Calculated properties

## Ti3MoSi4 (Pm)
PET-OMat-S (machine-learned potential) results
remark: without LO-TO splitting
highest zone-center phonon frequency: 446 cm-1

## Na2Li2TeSe3 (P3m1, no. 156)
MACE-MPA-0+D3(BJ) (machine-learned potential) results
remark: without LO-TO splitting
highest zone-center phonon frequency: 272 cm-1

## HfN (Fm-3m), on the lattice of NbN
DFT-PBE results
remark: without LO-TO splitting
highest zone-center phonon frequency: 564 cm-1

## CuO (Fm-3m)
DFT-PBE results
remark: without LO-TO splitting
highest zone-center phonon frequency: 348 cm-1
experimental value: CuO (monoclinic (tenorite), C2/c): highest zone-centre phonon 625 cm⁻¹ (powder, 300 K, Raman spectroscopy)

## strontium hafnium tin oxide (Sr2HfSnO6) (P4/m, no. 83)
MACE-MPA-0 (machine-learned potential) results
remark: without LO-TO splitting
highest zone-center phonon frequency: 722 cm-1

## NaLiSnMoO6 (R3, no. 146)
DFT-PBEsol results
remark: without LO-TO splitting
highest zone-center phonon frequency: 850 cm-1

## AlB2-type VB2, -3% biaxial strain in the (0001) plane, other dimensions held
DFT-PBE results
remark: without LO-TO splitting
highest zone-center phonon frequency: 1036 cm-1

## NaLaTi2O6 (I-42m), +2.4% biaxial strain in the (001) plane, other dimensions held
DFT-PBEsol results
remark: without LO-TO splitting
highest zone-center phonon frequency: 775 cm-1

## Ru3CN2 (Amm2)
PET-OMat-S (machine-learned potential) results
remark: without LO-TO splitting
highest zone-center phonon frequency: 691 cm-1

## ordered Ge0.125Si0.875 (Cmm2, no. 35)
GFN1-xTB (tight binding) results
remark: without LO-TO splitting
highest zone-center phonon frequency: 461 cm-1

## NaNbS2 (P63/mmc), -3.6% biaxial strain in the (10-10) plane, other dimensions held
DFT-PBE results
remark: without LO-TO splitting
highest zone-center phonon frequency: 432 cm-1

## TiO2-II (Pbcn), +1% uniaxial strain along [001]
DFT (r2SCAN) results
remark: without LO-TO splitting
highest zone-center phonon frequency: 820 cm-1
experimental value: unstrained TiO2 (rutile, P42/mnm): highest zone-centre phonon 24.78 THz, or 826.6 cm⁻¹ (B2g mode, Raman scattering)

## Cd3Hg3SSe5 (P3m1, no. 156)
Stillinger-Weber (force field) results
remark: without LO-TO splitting
highest zone-center phonon frequency: 351 cm-1

## Mg2N2O7 (C2/m, no. 12)
MACE-MPA-0+D3(BJ) (machine-learned potential) results
remark: without LO-TO splitting
highest zone-center phonon frequency: 1089 cm-1

## hcp Zn
DFT-PBE results
remark: without LO-TO splitting
highest zone-center phonon frequency: 155 cm-1
experimental value: highest zone-centre phonon 4.57 THz (hcp, 80 K, Γ3+ mode)

## W2Se3S, sheet
DFT-PBE results
remark: without LO-TO splitting
highest zone-center phonon frequency: 384 cm-1

## LaLuO3 (P3m1)
SevenNet-0 (machine-learned potential) results
remark: without LO-TO splitting
highest zone-center phonon frequency: 516 cm-1

## InAlPSb (R3m)
DFT (LDA) results
remark: without LO-TO splitting
highest zone-center phonon frequency: 418 cm-1

## molybdenum sulfide (MoS2), two-dimensional structure, +3% uniaxial strain along a shortest lattice vector
REBO (force field) results
remark: without LO-TO splitting
highest zone-center phonon frequency: 499 cm-1

## InSbSTe2 (R3m, no. 160)
PET-OMat-S (machine-learned potential) results
remark: without LO-TO splitting
highest zone-center phonon frequency: 231 cm-1

## rock salt TaC
optB88-vdW results
remark: without LO-TO splitting
highest zone-center phonon frequency: 540 cm-1

## ordered Mg0.5Zn0.5O (P3m1, no. 156), at 10 GPa
DFT-PBE results
remark: without LO-TO splitting
highest zone-center phonon frequency: 580 cm-1

## B2 CoFe (Pm-3m, no. 221)
DFT-PBEsol results
remark: without LO-TO splitting
highest zone-center phonon frequency: 258 cm-1

## InBP2 (P-4m2)
PET-MAD-S 1.6 (machine-learned potential) results
remark: without LO-TO splitting
highest zone-center phonon frequency: 695 cm-1

## L12-ordered Pt3Ni
PET-OMat-S (machine-learned potential) results
remark: not the ground state; without LO-TO splitting
highest zone-center phonon frequency: 198 cm-1

## CuAu-I-type GaSb0.5As0.5
DFT (r2SCAN) results
remark: without LO-TO splitting
highest zone-center phonon frequency: 245 cm-1

## Al2CS (P3m1)
PBEsol+D3 results
remark: without LO-TO splitting
highest zone-center phonon frequency: 736 cm-1

## wurtzite Si0.5Ge0.5 (P63mc, no. 186), -1.2% uniaxial strain along [11-20]
DFT (LDA) results
remark: without LO-TO splitting
highest zone-center phonon frequency: 417 cm-1
experimental value: Si0.5Ge0.5 (diamond-type random alloy, Fd-3m): highest zone-centre phonon 490 cm⁻¹ (film, 300 K, Raman scattering)

## orthorhombic Ca2Si (Pnma, no. 62), +3.6% shear strain between [100] and [010]
PET-OMAD-S (machine-learned potential) results
remark: without LO-TO splitting
highest zone-center phonon frequency: 266 cm-1

## Mg2SiO4 (Fd-3m)
DFT-PBE results
remark: without LO-TO splitting
highest zone-center phonon frequency: 791 cm-1
experimental value: highest zone-centre phonon 834 cm⁻¹ (Raman)

## hafnium tungsten nitride (HfWN2) (P-6m2, no. 187)
DFT-PBE results
remark: without LO-TO splitting
highest zone-center phonon frequency: 566 cm-1

## barium lead hafnium oxide (BaPbHf2O6) (Amm2, no. 38)
MACE-MPA-0 (machine-learned potential) results
remark: without LO-TO splitting
highest zone-center phonon frequency: 715 cm-1